First-principles data

GFN1-xTB (tight binding) predicts that InGaAl3As5 in No. 160 (+1.5% isotropic strain within the (0001) plane) has a volume per atom of 23.3 Å³ per atom.
PET-OMat-S (machine-learned potential) predicts that Ga3AlAs4 in No. 115 (+2% isotropic strain within the (001) plane) has a volume per atom of 24.3 Å³ per atom.
PET-MAD-S 1.6 (machine-learned potential) gives TiSi2C3 in P3m1 (at 5 GPa) a volume per atom of 10.6 Å³ per atom.
PET-OMat-S (machine-learned potential) predicts that alpha-molybdenum diboride has a volume per atom of 8.8 Å³ per atom. In experiments on MoB2 (P6/mmm), the volume is 8.27 Å³/atom (diffraction).
PBEsol gives YPb2NbO6 in No. 38 a volume per atom of 15.4 Å³ per atom.
PBEsol predicts that L12 NbRu3 has a volume per atom of 14.2 Å³ per atom.
PBEsol predicts that Pt3PdGe2Si2 in No. 6 (-1.6% uniaxial deformation along [100]) has a volume per atom of 15.4 Å³ per atom.
MACE-MPA-0 (machine-learned potential) gives CoPd in No. 156 (+0.75% uniaxial deformation along [1-100]) a volume per atom of 13.5 Å³ per atom.
rev-vdW-DF2 predicts that SrSnS3 in No. 160 (6 GPa) has a volume per atom of 22.0 Å³ per atom.
PBEsol gives Heusler Co2MnSi in Fm-3m a volume per atom of 10.7 Å³ per atom. Measurements on it find a volume of 11.09 Å³/atom (diffraction).
WC gives PtNi3Ge4 in No. 26 (+4.5% uniaxial deformation along [100]) a volume per atom of 14.2 Å³ per atom.
MEAM (force field) predicts that 2H-SiC in P63mc (started as wurtzite) has a volume per atom of 10.3 Å³ per atom. In experiments on it, the volume is 10.34 Å³/atom (diffraction).